Simulation summary

Within HISS, TlYTe₂ (space group R3̄m) is found to have a calculated energy gap of 1.3 eV.
Within N12-SX, InAgCsFrCl₆ (space group F4̄3m) is found to have a calculated energy gap of 2.2 eV.
Within DFT (PBEsol), ordered RbAuSe₀.₅Te₀.₂₅S₀.₂₅ (space group Imm2) (at 6 GPa) is found to have a calculated energy gap of 1.5 eV.
Within PBEsol+SOC, IrTaGe (space group F4̄3m) (-1% biaxial strain in the (110) plane) is found to have a calculated energy gap of 0.7 eV. Measurements on unstrained IrTaGe (cubic half-Heusler (LiAlSi-type), F-43m) find a band gap of 1.64 eV (ceramic, 300 K, UV-vis diffuse reflectance).
Hf₂AlCuO₆ (space group R3) (at 8 GPa) was studied in LAK, where its calculated energy gap equals 2.0 eV.
Within hybrid DFT (HSE06), SnGeBi₂Te₅ (space group R3m) is found to have a calculated energy gap of 0.4 eV.
ordered SrMgPdSn₁.₅Ge₀.₅ (space group C2) was studied in HISS, where its calculated energy gap equals 0.0 eV.
Al₂InP₂As (space group I4̄m2) (-3% biaxial strain in the (110) plane) was studied in DFT (r2SCAN), where its calculated energy gap equals 1.6 eV.
InSbS₃ (space group Cmc2₁) (-2.4% uniaxial strain along [010]) was studied in PBE0, where its calculated energy gap equals 1.6 eV.
Nb10SnPb (space group C2/m) (-1.5% uniaxial strain along [100]) was studied in hybrid DFT (HSE06), where its calculated energy gap equals 0.0 eV.
GeSb₂Se₄ (space group R3̄m) was studied in OFR2, where its calculated energy gap equals 0.2 eV.
AlZnTi₂ (space group P4/mmm) was studied in rMS-RPBEl, where its calculated energy gap equals 0.0 eV.
Au₂Te₂S (space group C2/m) was studied in DFT (PBEsol), where its calculated energy gap equals 0.0 eV.
CdCu₂GeSe₂Te₂ (space group C2) was studied in DFT (PBEsol), where its calculated energy gap equals 0.0 eV.
NiCu2Sn2 (space group P-6m2) (+2.4% shear strain between [1-100] and [0001]) was studied in DFT (PBEsol), where its calculated energy gap equals 0.0 eV.
RuRh (space group Pmmn) was studied in hybrid DFT (HSE06), where its calculated energy gap equals 0.0 eV.
CoCaS₂O₈ (space group C2/m) was studied in LAK, where its calculated energy gap equals 2.0 eV.
Within M05, In₂SrO₄ (space group Pnma) (-3% biaxial strain in the (010) plane, other dimensions held) is found to have a calculated energy gap of 4.8 eV. Experiment gives unstrained In2SrO4 (tunnel structure, Pnma) a band gap of 3.6 eV.
Within rMGGAC, BeCdGe2As4 (space group I-4) (-2% uniaxial strain along [001]) is found to have a calculated energy gap of 1.3 eV.
Within hybrid DFT (HSE06), AlBNP (space group Pmc2₁) is found to have a calculated energy gap of 1.7 eV.
HgNa₂SiS₄ (space group I4̄2m) was studied in DFT (r2SCAN), where its calculated energy gap equals 1.6 eV.
CaSrNH (space group R3m) was studied in TPSS, where its calculated energy gap equals 1.9 eV.
Within GW (G0W0 from r2SCAN), AuLaS₂ (space group Pnnm) is found to have a calculated energy gap of 2.4 eV.
PdLaGeO (space group P4/nmm) was studied in r2SCAN+D3(BJ)-ATM, where its calculated energy gap equals 0.0 eV.